First-principles data

Experiment gives unstrained Cu2ZnGeSe4 (I-42m) a volume of 21.73 Å³/atom (diffraction). stannite Cu2ZnGeSe4 in I-42m (-1% biaxial strain in the (001) plane) was studied in DFT (PBEsol), where its volume per atom equals 21.2 Å^3/atom.